Simulation summary

At the GW (G₀W₀@r²SCAN) level, thortveitite-type Cd<sub>2</sub>V<sub>2</sub>O<sub>7</sub> shows a calculated E<sub>g</sub> (direct) of 4.61 eV, a Z(VBM) of 0.74, a CBM quasiparticle weight Z of 0.74, a calculated band gap with SOC of 4.35 eV and a calculated minimum direct band gap with spin-orbit coupling of 4.60 eV.
According to HSE, ScCrO<sub>4</sub> [No. 70] has a calculated E<sub>g</sub> (direct) of 1.54 eV.
Experiment gives ScNbO4 (P2/c) an optical gap of 4.8 eV (from a fit with excitons, not a Tauc plot, at room temperature, by diffuse reflectance, on a powder). According to HSE, ScNbO4 [I41/a] has a calculated E<sub>g</sub> (direct) of 5.23 eV and a calculated band gap with SOC of 4.95 eV.
At the HSE level, CuCdNp<sub>2</sub>O<sub>8</sub> [No. 65] shows a calculated E<sub>g</sub> (direct) of 3.12 eV.
According to HSE, Fr4AmO4 [C2/m] has a calculated E<sub>g</sub> (direct) of 1.71 eV.
According to HSE, C<sub>12</sub>H<sub>16</sub>CaK<sub>2</sub>N<sub>12</sub>O<sub>16</sub> [No. 12] has a calculated E<sub>g</sub> (direct) of 6.26 eV and a calculated band gap with SOC of 6.19 eV.
According to HSE, Cm<sub>2</sub>O<sub>2</sub>(CO<sub>3</sub>) [No. 63] has a calculated E<sub>g</sub> (direct) of 5.24 eV and a calculated band gap with SOC of 4.78 eV.
According to HSE, AgNi<sub>2</sub>VSe<sub>4</sub> [No. 111] has a calculated E<sub>g</sub> (direct) of 1.48 eV.
According to HSE, Zn2SnSiP4 [I-4] has a calculated E<sub>g</sub> (direct) of 2.17 eV, a calculated band gap with SOC of 1.92 eV and a calculated minimum direct band gap with spin-orbit coupling of 2.14 eV.
According to r²SCAN, RbHPO<sub>3</sub>F [No. 14] has a calculated E<sub>g</sub> (direct) of 6.02 eV.
At the HSE level, Cs<sub>5</sub>SbO [No. 71] shows a calculated E<sub>g</sub> (direct) of 0.97 eV, a calculated band gap with SOC of 0.89 eV and a calculated minimum direct band gap with spin-orbit coupling of 0.91 eV.
According to HSE, C<sub>18</sub>H<sub>14</sub>N<sub>2</sub>O<sub>4</sub>S [No. 2] has a calculated E<sub>g</sub> (direct) of 3.98 eV and a calculated band gap with SOC of 3.94 eV.